Calculated properties

## Rh2Cu3 [I4/mmm], at 8 GPa
r2SCAN meta-GGA results
remark: doubtful
magnetization M: 0.32 μB/atom

## AgMgBi [C2/m]
N12 results
calculated band gap Eg: 0.00 eV

## double perovskite LiLa2NbO6
PET-OMAD-S+D3(BJ) (machine-learned potential) results
min. optical phonon freq. at Γ (imag. as negative): 78.02 cm-1

## ScTiS [#129]
DFT-LDA results
magnetization M: 0.00 μB/atom

## MoRh2Al [I4/mmm]
DFT (PBEsol) results
min. optical phonon freq. at Γ (imag. as negative): 109.5 cm-1

## Li2SnGeSe3S [#8]
HSE06 hybrid DFT results
remark: doubtful: the cell and its end members may not have kept one structure
mixing enthalpy with respect to Cm Li2SnGeS4 and Cm Li2SnGeSe4: -0.508 meV per atom

## fluorite-type MgH2
SCAN results
N(E) within ~0.2 eV of EF: 0.058 states/eV per atom

## LiCuInGaTe4 [#82]
DFT (PBEsol) results
V/N: 29.2 Å³/atom

## L12 ScIr3
HSEsol results
N(E) within ~0.2 eV of EF: 0.783 states/eV per atom
mean Fermi velocity ⟨vF⟩: 4.653 10⁵ m/s

## Ag2MnPbSe4 [#121]
r2SCAN meta-GGA results
remark: without LO-TO splitting
highest-frequency Γ mode without LO–TO splitting: 231 cm-1

## InGaPAs [Pmm2], -1.2% uniaxial strain along [001]
DFT (PBEsol) results
V/N: 23.8 Å³/atom

## TaTi3C4 [#65]
DFT (PBEsol) results
formation enthalpy: -0.92 eV per atom

## VCu3 [#221], with the lattice vectors of VIr3
PBEsol+DMFT results
largest screened d-shell local moment in the paramagnetic phase: 3.174 Bohr magnetons
highest instantaneous on-site magnetic moment of the d electrons: 3.386 Bohr magnetons

## AuIrS2 [#166], +1% [0001] uniaxial strain
r2SCAN-L results
energy difference ΔE with respect to the unstrained lattice: 1.308 meV per atom
uniaxial stress (+ tensile, − compressive): 2.253 GPa

## HfTi3Zr4N2 [#69]
DFT-LDA results
N(E) within ~0.2 eV of EF: 0.968 states/eV per atom

## GdSF [P4/nmm]
HSE06 hybrid DFT results
maximum site-projected spin moment: 6.983 Bohr magnetons

## BaTlO6I [#149]
SevenNet-0+D3(BJ) (machine-learned potential) results
V/N: 16.8 Å³/atom

## NaYAs2O7 [#5]
WC results
remark: doubtful
hole eff. mass (directional harmonic avg.): 3.849 m0

## Y2S3 [#12]
DFT-LDA results
V/N: 23.9 Å³/atom
expt.: Y2S3 (P21/m): volume = 23.57 Å³/atom (293 K, diffraction)

## Ta3Ge2Sn [#156]
r2SCAN meta-GGA results
V/N: 21.1 Å³/atom

## BeHgS2 [#122]
r2SCAN meta-GGA results
min. optical phonon freq. at Γ (imag. as negative): 45.75 cm-1
one-third of the trace of the high-frequency dielectric tensor: 6.678
long-wavelength refractive index n∞ averaged over polarisation directions: 2.584

## CuInTe2 [#122]
TASK results
calculated band gap Eg: 0.77 eV
expt.: band gap = 0.95 eV (chalcopyrite, 298 K)

## Al2O3 [#194], under an applied pressure of 12 GPa
PET-OMat-S (machine-learned potential) results
V/N: 8.8 Å³/atom
expt.: Al2O3 (R-3c) at ambient pressure: volume = 8.48 Å³/atom (diffraction)

## Mg6GeO8 [Fm-3m], at 3 GPa
GW (G0W0@HSE06) results
calculated band gap Eg: 7.68 eV